Simulation summary

| Formula | Symmetry | System | observed | Theory | Remark | Result |
|---|---|---|---|---|---|---|
| AlB2-type VB2 | P6/mmm | at 16 GPa | - | r²SCAN | - | density of electronic states g(E) within roughly 0.2 eV on either side of the Fermi level 0.353 states/eV per atom; mean carrier speed at the Fermi energy 5.456 10⁵ m/s |
| NiAs-type cobalt(II) sulfide | - | at the lattice parameters of CrS | - | revTPSS | - | density of electronic states g(E) within roughly 0.2 eV on either side of the Fermi level 0.736 states/eV per atom; mean carrier speed at the Fermi energy 2.848 10⁵ m/s |
| ZrMoN2 | P-6m2 | +2% biaxial strain in the (10-10) plane, other dimensions held | - | GGA-PBE | - | density of electronic states g(E) within roughly 0.2 eV on either side of the Fermi level 0.367 states/eV per atom |
| AgCu<sub>3</sub>InBi | P-6m2 | - | - | LDA | - | density of electronic states g(E) within roughly 0.2 eV on either side of the Fermi level 0.320 states/eV per atom |
| Hf<sub>4</sub>Nb | P-3m1 | P = 2 GPa | - | LDA | - | density of electronic states g(E) within roughly 0.2 eV on either side of the Fermi level 0.917 states/eV per atom |
| CrTiHfN<sub>3</sub> | Imm2 | ε<sub>biax</sub> = -1% in the (001) plane | - | BLYP | - | density of electronic states g(E) within roughly 0.2 eV on either side of the Fermi level 0.355 states/eV per atom; near-E<sub>F</sub> spin polarization -24.52 %; maximum site-projected spin moment 2.077 μB |
| Ti<sub>2</sub>MoN<sub>3</sub> | I4/mmm | - | - | LAK | - | density of electronic states g(E) within roughly 0.2 eV on either side of the Fermi level 0.519 states/eV per atom |
| CoAl<sub>4</sub> | C2/m | P = 10 GPa | - | LDA | - | density of electronic states g(E) within roughly 0.2 eV on either side of the Fermi level 0.397 states/eV per atom |
| Ni<sub>3</sub>Fe | R-3m | ε<sub>biax</sub> = +1% in the (0001) plane | unstrained Ni3Fe (Pm-3m): ordered moment = 2.75 μB (for Fe, neutron diffraction) | GGA-PBE | - | density of electronic states g(E) within roughly 0.2 eV on either side of the Fermi level 1.195 states/eV per atom; mean carrier speed at the Fermi energy 2.710 10⁵ m/s; near-E<sub>F</sub> spin polarization -68.43 %; maximum site-projected spin moment 2.501 μB |
| Ge<sub>2</sub>Si | I4/mmm | - | - | GFN1-xTB (tight binding) | doubtful: it relaxed to a cell whose proportions differ from the given one's by over 8% | density of electronic states g(E) within roughly 0.2 eV on either side of the Fermi level 0.444 states/eV per atom; mean carrier speed at the Fermi energy 9.329 10⁵ m/s; E − E(P3m1) 504.6 meV/atom |
| SnSi<sub>2</sub>Ge<sub>3</sub> | P3m1 | ε<sub>biax</sub> = +1% in the (0001) plane | - | WC | - | density of electronic states g(E) within roughly 0.2 eV on either side of the Fermi level 0.041 states/eV per atom |
| MnAl (manganese aluminum) | Pm-3m | +1.5% shear deformation between [110] and [001] | unstrained MnAl (τ, P4/mmm): ordered moment = 1.94 μB (for Mn) | r²SCAN | - | density of electronic states g(E) within roughly 0.2 eV on either side of the Fermi level 0.508 states/eV per atom; mean carrier speed at the Fermi energy 5.491 10⁵ m/s; near-E<sub>F</sub> spin polarization -42.44 %; maximum site-projected spin moment 3.359 μB |
| Pt3NiAl4 | R3 | - | - | LDA | doubtful | density of electronic states g(E) within roughly 0.2 eV on either side of the Fermi level 0.192 states/eV per atom |
| half-Heusler MgNiBi | - | P = 3 GPa | - | LDA | - | density of electronic states g(E) within roughly 0.2 eV on either side of the Fermi level 0.478 states/eV per atom; mean carrier speed at the Fermi energy 6.748 10⁵ m/s |
| VGeGa | Fdd2 | - | - | AM05 | - | density of electronic states g(E) within roughly 0.2 eV on either side of the Fermi level 0.420 states/eV per atom |
| PtSeTe | P3m1 | at 1 GPa | - | r²SCAN+rVV10 | - | density of electronic states g(E) within roughly 0.2 eV on either side of the Fermi level 0.293 states/eV per atom; mean carrier speed at the Fermi energy 5.114 10⁵ m/s |